Computed values

r2SCAN run on cadmium zinc selenide (CdZn2Se3) in Cc finished: atomic volume = 24.6 Å³/atom
PBEsol run on tantalum molybdenum tungsten boride (Ta3Mo2WB6) in C2 finished: atomic volume = 10.6 Å³/atom
LDA run on Zr2HfSe3Te3 in P31m finished: atomic volume = 25.7 Å³/atom
PBEsol run on calcium cadmium oxide (Ca3CdO4) in Pmmm, -1% biaxial strain in the (001) plane finished: atomic volume = 13.2 Å³/atom
r2SCAN+rVV10 run on TaIrPtNi in Pmmm finished: atomic volume = 14.1 Å³/atom
PBEsol run on CaCu2Ge2 in I4/mmm finished: atomic volume = 16.9 Å³/atom
GFN1-xTB (tight binding) run on Al2Ga3PAs4 in R3m finished: atomic volume = 22.7 Å³/atom
LDA run on intermetallic SrZn2 in P4/nmm finished: atomic volume = 21.6 Å³/atom [observed: SrZn2 (Imma): volume 24.28 Å³/atom (diffraction)]
PET-OMat-S (machine-learned potential) run on In7P2As2Sb3 in R3m, -2.4% uniaxial strain along [0001] finished: atomic volume = 31.2 Å³/atom
PBEsol run on intermetallic HfTaPt4 in Pmmm finished: atomic volume = 16.4 Å³/atom
MS-B86bl run on barium strontium telluride (BaSrTe2) in P4/mmm finished: atomic volume = 42.1 Å³/atom
PBEsol run on AcLi2BSe3S in Cm finished: atomic volume = 20.4 Å³/atom
r2SCAN run on zirconium platinum ruthenium silicide (Zr2PtRuSi2) in Pmn21 finished: atomic volume = 16.2 Å³/atom
PBEsol run on MgTe in F-43m, -3% biaxial strain in the (111) plane finished: atomic volume = 32.2 Å³/atom [observed: unstrained MgTe (P63mc): volume 33.00 Å³/atom (diffraction)]
PET-OMat-S (machine-learned potential) run on D03 GaFe3 in Fm-3m, at 2 GPa finished: atomic volume = 11.6 Å³/atom [observed: GaFe3 (Pm-3m) at ambient pressure: volume 12.45 Å³/atom (diffraction)]
optB88-vdW run on half-Heusler CoTiSb, -3% uniaxial strain along [110] finished: atomic volume = 16.8 Å³/atom
EAM (force field) run on intermetallic Ti2CuAl3 in P2/m (remark: doubtful: it relaxed to a cell whose proportions differ from the given one's by over 8%) finished: atomic volume = 16.3 Å³/atom
HSE06 run on AlIn3P2As2 in Amm2, +0.5% uniaxial strain along [001] finished: atomic volume = 25.6 Å³/atom
PBEsol run on ZnGeO3 ilmenite finished: atomic volume = 9.9 Å³/atom
r2SCAN run on magnesium rhodium boride (MgRh3B) in P63/mmc finished: atomic volume = 13.2 Å³/atom
rMS-RPBEl run on Zr2Bi in I4/mmm finished: atomic volume = 23.8 Å³/atom
r2SCAN run on Zn2Cd3S4Te in Imm2 finished: atomic volume = 24.4 Å³/atom
HSE06+D3(BJ) run on WTaS2Se2 in P3m1, +1% biaxial strain in the (0001) plane finished: atomic volume = 18.9 Å³/atom
r2SCAN run on intermetallic ZrNi2Cu in I4/mmm finished: atomic volume = 13.3 Å³/atom
HISS+SOC run on Hg2Cd2SSe2Te in C2 finished: atomic volume = 29.0 Å³/atom
PBEsol run on stannite SnCdCu2Se4 in I-42m, -3.6% biaxial strain in the (100) plane finished: atomic volume = 23.4 Å³/atom [observed: unstrained SnCdCu2Se4 (I-42m): volume 24.26 Å³/atom (diffraction)]
OFR2 run on zinc cadmium oxide (Zn5CdO6) in R32 finished: atomic volume = 12.0 Å³/atom
optB88-vdW run on chalcopyrite SnMgP2 finished: atomic volume = 26.0 Å³/atom
SevenNet-l3i5+D3(BJ) (machine-learned potential) run on BaSbAsO6 in P312, at 16 GPa finished: atomic volume = 13.1 Å³/atom
HSE06+D3(BJ) run on Sn3Ti2S7Se3 in P3m1, -0.75% uniaxial strain along [11-20] finished: atomic volume = 21.1 Å³/atom
SevenNet-l3i5 (machine-learned potential) run on MgCd2S2Te in P3m1, +3% biaxial strain in the (0001) plane finished: atomic volume = 29.4 Å³/atom
PBEsol run on Cs4Li4Te3Se in I4mm finished: atomic volume = 32.4 Å³/atom